Be3ZnO4 [Amm2] by MACE-MPA-0 (machine-learned potential) -> volume 8.7 Å³ per atom
Ge2SSe [R-3m], at 0.5 GPa by PET-OMat-S (machine-learned potential) -> volume 21.2 Å³ per atom
ZrTiGe2 [Amm2], +0.75% strain applied along the [100] axis by PBE -> volume 17.8 Å³ per atom
NbW3S8 [Cm] by rev-vdW-DF2 -> volume 18.0 Å³ per atom
Ti2HfMoSi4 [Pmm2] by LDA (remark: doubtful: it relaxed to a cell whose proportions differ from the given one's by over 8%) -> volume 14.6 Å³ per atom
PdNiSi2 [Pmm2], -2.25% strain applied along the [001] axis by PBEsol -> volume 12.6 Å³ per atom
SrZrN2 [P4/nmm], at 20 GPa by PBEsol -> volume 14.6 Å³ per atom
HfZrSe4 [C2/m] by r²SCAN+rVV10 -> volume 25.4 Å³ per atom
HfTa2NbC4 [Cm] by LDA -> volume 11.1 Å³ per atom
WMoGe2Si2 [P4mm] by r²SCAN -> volume 14.2 Å³ per atom
Hf3ZrO8 [P-4m2] by SevenNet-l3i5 (machine-learned potential) -> volume 11.4 Å³ per atom
Co2NiSn2S2 [C2/m], -1% strain applied along the [001] axis by PBEsol -> volume 15.1 Å³ per atom
rutile tin(IV) oxide [P4_2/mnm] by LDA -> volume 11.9 Å³ per atom; vs experiment: volume 11.92 Å³/atom (diffraction)
GaAlP2 [P-4m2] by PET-OMAD-S (machine-learned potential) -> volume 20.3 Å³ per atom
RuCoNiAl6 [P-3m1], +1% (0001) biaxial strain by PBEsol -> volume 15.5 Å³ per atom
BaRhAgAs2 [I-4m2], -1.5% (001) biaxial strain by SevenNet-l3i5 (machine-learned potential) -> volume 22.4 Å³ per atom
Ga6Al2P7As [P3m1], +2.25% (0001) biaxial strain by GFN1-xTB (tight binding) -> volume 23.1 Å³ per atom
Ta3Nb2C5 [C2/m], -1.2% (010) biaxial strain by PBEsol -> volume 10.8 Å³ per atom
Hf5ZrCN5 [Cm], -2.4% strain applied along the [001] axis by r²SCAN -> volume 11.7 Å³ per atom
W3MoO12 [P4/mmm], +2.4% (110) biaxial strain by PBEsol -> volume 14.2 Å³ per atom
HfTi3Si4 [Pm], -1.5% (001) biaxial strain by r²SCAN -> volume 15.1 Å³ per atom
HfTiTaN3 [P-3m1], P-3m1 order with 0% unlike pairs by MACE-MPA-0 (machine-learned potential) -> volume 10.7 Å³ per atom
aluminum orthotantalate [Cmmm], -1% (100) biaxial strain by LDA -> volume 9.9 Å³ per atom; vs experiment: unstrained AlTaO4 (C2/m): volume 11.73 Å³/atom (diffraction)
MnAl2O4 spinel [Fd-3m], -2.4% biaxial strain in the (001) plane by r²SCAN -> volume 9.6 Å³ per atom